At the DFT-PBEsol level, ordered Mg₁.₅Zn₀.₅GeO₄ in No. 164 shows a volume of 11.0 Å³ per atom.

According to DFT-PBEsol, InTe in No. 12 has a volume of 30.5 Å³ per atom. Experiment gives InTe (Fm-3m) a volume of 29.22 Å³/atom (diffraction).

According to DFT-PBE, HfTiNb2O8 in C222 has a volume of 13.2 Å³ per atom.

At the PET-OMat-S (machine-learned potential) level, PdSbTe in P213 shows a volume of 24.4 Å³ per atom. Measurements on it find a volume of 23.27 Å³/atom (diffraction).

At the DFT-r2SCAN level, ordered Al₀.₅In₀.₂₅Ga₀.₂₅Te₀.₇₅Se₀.₂₅ in No. 71 shows a volume of 25.2 Å³ per atom.

At the vdW-DF-C09 level, ordered Ge₁.₅Sn₁.₅N₄ in No. 6 shows a volume of 14.6 Å³ per atom.

According to DFT-PBE, ordered BaAg₂Hf₀.₅Zr₀.₅O₄ in No. 2 has a volume of 18.7 Å³ per atom.

At the AM05 level, TlPbI₃ in No. 63 shows a volume of 41.5 Å³ per atom. As measured, it has a volume of 40.81 Å³/atom (diffraction).

According to DFT-r2SCAN, calcite CaCO₃ has a volume of 12.3 Å³ per atom. In the lab, CaCO3 (R-3c) shows a volume of 12.27 Å³/atom (diffraction).

At the DFT-PBEsol level, Ni₂TiO₄ in No. 227 shows a volume of 10.1 Å³ per atom.

At the DFT-PBE level, Fe₃Co₂ in No. 166 shows a volume of 11.5 Å³ per atom.

According to rigid-ion Morse (force field), MgSiO3 in R3c has a volume of 8.9 Å³ per atom. Measurements on MgSiO3 (Pbca) find a volume of 10.39 Å³/atom (diffraction).

According to DFT-PBEsol, CdZn2O3 in Imm2 has a volume of 13.1 Å³ per atom.

According to DFT-PBEsol, ordered CsCd₀.₅Hg₀.₅Cl₃ in No. 225 has a volume of 28.8 Å³ per atom.

At the PET-OMAD-S+D3(BJ) (machine-learned potential) level, InS in No. 12 shows a volume of 21.2 Å³ per atom. Experiment gives InS (Pnnm) a volume of 23.29 Å³/atom (diffraction).

At the rVV10 level, MoSTe in R3m shows a volume of 22.0 Å³ per atom.

According to PET-OMat-S (machine-learned potential), PdNiSn2 in Pmn21 has a volume of 18.5 Å³ per atom.

According to DFT-r2SCAN, pyrite PdSe₂ has a volume of 20.2 Å³ per atom. Measurements on PdSe2 (Pbca) find a volume of 21.20 Å³/atom (diffraction).

At the PET-OMat-S (machine-learned potential) level, ordered Cd₀.₅Hg₀.₅Se₀.₅Te₀.₅ in No. 160 shows a volume of 33.5 Å³ per atom.

According to DFT-PBE, ZrV2H4 in I41/a has a volume of 8.4 Å³ per atom.

According to DFT-PBEsol, CuPt in No. 123 has a volume of 13.3 Å³ per atom.

According to DFT-PBEsol, PbGe₃ in No. 156 has a volume of 27.0 Å³ per atom.

At the rigid-ion Morse (force field) level, ordered Zr₀.₅Ti₀.₅O₂ in No. 18 shows a volume of 11.5 Å³ per atom.

According to MACE-MPA-0 (machine-learned potential), Co5Pd2 in C2/m has a volume of 12.4 Å³ per atom.